Q: What does r2SCAN give for ordered Cs0.2Na0.8Cl in Immm, orthorhombic?
A: The electron effective mass is 0.43 m0.

Q: What does rev-vdW-DF2 give for Li2TeS4 in I-42m?
A: The electron effective mass is 1.17 m0.

Q: What does PBEsol give for TaZn in P4/nmm, tetragonal?
A: The compression modulus is 142 GPa.

Q: What does MACE-MPA-0 (machine-learned potential) give for ordered InAs0.25Sb0.75 in Fmm2, orthorhombic?
A: The average volume per atom is 34.5 A^3/atom.

Q: What does r2SCAN give for MoNb4Ti in F-43m, cubic?
A: The Poisson's ratio from the Hill-averaged bulk and shear moduli is 0.375, the longitudinal wave speed cL in a polycrystal is 5.446 km/s, the speed of sound (shear waves, polycrystal) is 2.436 km/s and the Debye temperature from elastic wave velocities is 311.4 K.

Q: What does HISS give for ordered In0.8Ga0.2N in I-4, tetragonal?
A: The theoretical band-gap energy is 1.69 eV.
Measurements on In0.8Ga0.2N (alloy, P63mc) find a band gap of 0.98 eV (film, 10 K, photoluminescence).

Task: estimate the r²SCAN+rVV10 result for Ir3Si2 in P-3m1, trigonal (+2% biaxial strain in the (0001) plane, other dimensions held).
Answer: theoretical band-gap energy 0.00 eV

Q: What does rev-vdW-DF2 give for ordered Sr0.5Ca0.5Bi2O4 in Cm, monoclinic?
A: The average volume per atom is 17.7 A^3/atom.

Task: estimate the PBEsol result for K2InH5 in P4/mmm.
Answer: electron effective mass 0.40 m0

Q: What does r2SCAN give for ordered Zr0.5Hf0.5Si0.5Ge0.5 in Pmmm, orthorhombic?
A: The crystallographic density Dx is 8.322 g/cc, the average distance from each atom to its closest neighbor is 2.724 Å, the a is 3.782 Å, the cell length b is 3.922 Å, the cell parameter along the c axis is 4.984 Å and the mean distance d_avg of the 12 nearest atoms from the Hf site is 3.008 Å.

Task: estimate the HSE06 result for SrCuCrS3 in P21/m (spins parallel).
Answer: largest local spin magnetic moment μ_spin 3.020 Bohr magnetons

Q: What does HSE06 give for Mo15Ta in Pm-3m, cubic (+0.5% biaxial strain in the (001) plane)?
A: The DOS near EF (about ±0.4 eV) is 0.448 states/eV per atom, the strain-induced change in total energy is 1.473 meV atom⁻¹ and the half-trace of the in-plane stress tensor (compression negative) is 2.894 GPa.

Task: estimate the r2SCAN result for CrO6ScTi2 in R3, rhombohedral (remark: doubtful).
Answer: formation enthalpy -3.13 eV atom⁻¹

Task: estimate the rVV10 result for C4H6O2Te2 in P-1, triclinic.
Answer: minimum optical phonon frequency ω_min at the Γ point (imaginary modes negative) 38.64 cm⁻¹

Task: estimate the HSE06+D3(BJ) result for selenium in C2/c, monoclinic (at 4 GPa).
Answer: theoretical smallest direct gap 1.049 eV
Measurements on Se (P3221) at ambient pressure find a smallest direct gap of 1.95 eV (at an unstated temperature).

Task: estimate the r²SCAN+rVV10 result for HfPtSe8Ti2 in P2/m, monoclinic.
Answer: distance from hafnium to the closest atom in its first coordination shell 2.628 Å and first-shell Hf bond distance (max.) 2.646 Å